Simulation summary

C₅H₁₃Cl₃N₂Mn [P2₁, #4] was studied in r2SCAN+D3(BJ), where its net magnetic moment μ equals 0.2 Bohr magnetons per atom.

copper aluminate [Fd3̄m, #227] (+0.5% uniaxial strain along [111]) was studied in MACE-MPA-0 (machine-learned potential), where its atomic volume equals 10 Å³ per atom. Measurements on unstrained CuAl2O4 (Fd-3m) find a volume of 9.40 Å³/atom (diffraction).

C₂₀H₁₀N₂ [P1̄, #2] (at 2 GPa) was studied in HSE06+D3, where its atomic volume equals 9 Å³ per atom. In the lab, C20H10N2 (P-1) at ambient pressure shows a volume of 10.24 Å³/atom (100 K, diffraction).

Within HSE06+D3, carbon disulphide [P4₂/mnm, #136] is found to have a theoretical min. direct gap of 4.068 eV, an elastic stiffness coefficient c11 of 3.05 GPa, an elastic stiffness coefficient c12 of 3.28 GPa, an elastic stiffness coefficient c13 of 3.68 GPa, an elastic stiffness coefficient c33 of 6.35 GPa and an elastic stiffness coefficient c44 of 1.18 GPa.